## rhombohedral LaFeO3, -2% [11-20] uniaxial strain
SevenNet-0 (machine-learned potential) results
remark: doubtful
E_strained − E_unstrained: 1.508 meV per atom
uniaxial tensile stress (negative in compression): -3.584 GPa

## Mo2S2SeTe in P3m1, -3% biaxial strain in the (0001) plane
DFT-LDA results
remark: without LO-TO splitting
ω_max(Γ): 450 cm-1

## HfZr2Rh3 in Immm, orthorhombic
r2SCAN meta-GGA results
cell parameter a: 3.252 Å
unit-cell parameter b: 4.373 Å
unit-cell parameter c: 15.06 Å
crystallographic density Dx: 10.39 g/cm^3
⟨dNN⟩: 2.718 Å
minimum first-shell coordination distance d_min of Hf: 2.699 Å

## Zn7S5SeTe in R3m, rhombohedral
HSE06 hybrid DFT results
calculated lowest direct band-gap energy E_dir: 1.208 eV

## Ni2CoCuIn2 in P3m1, trigonal, -1.5% (0001) biaxial strain
DFT (PBEsol) results
volume per atom: 13.1 A^3/atom

## TiSn3Se8, sheet, uniaxial ΔL/L0 = -0.75% along the in-plane direction orthogonal to a shortest lattice vector
MS0 results
ionization potential (IP): 5.99 eV

## PtMg7 in Fm-3m, cubic
DFT (PBEsol) results
volume per atom: 19.6 A^3/atom

## CuAuBiSn2 in P3m1, trigonal
PET-OMat-S (machine-learned potential) results
volume per atom: 24.5 A^3/atom

## ordered In0.75Ga0.25As in I4/mmm, tetragonal, under 0.5 GPa pressure
r2SCAN meta-GGA results
change in cell volume: -0.672 %

## bismuthinite (Bi2S3) in Pnma, orthorhombic, uniaxial strain ∥ [001]: -3%, transverse dimensions constant
HSE06+D3(BJ) results
calculated E_gap: 1.93 eV
experiment: unstrained Bi2S3 (orthorhombic, Pnma): band gap = 1.3 eV

## KScBi2O6 in R3, rhombohedral, R3 configuration, 100% heteroatomic pairs
r2SCAN meta-GGA results
volume per atom: 15.0 A^3/atom

## Sc4P3S in Cmmm, orthorhombic
DFT (PBEsol) results
volume per atom: 17.9 A^3/atom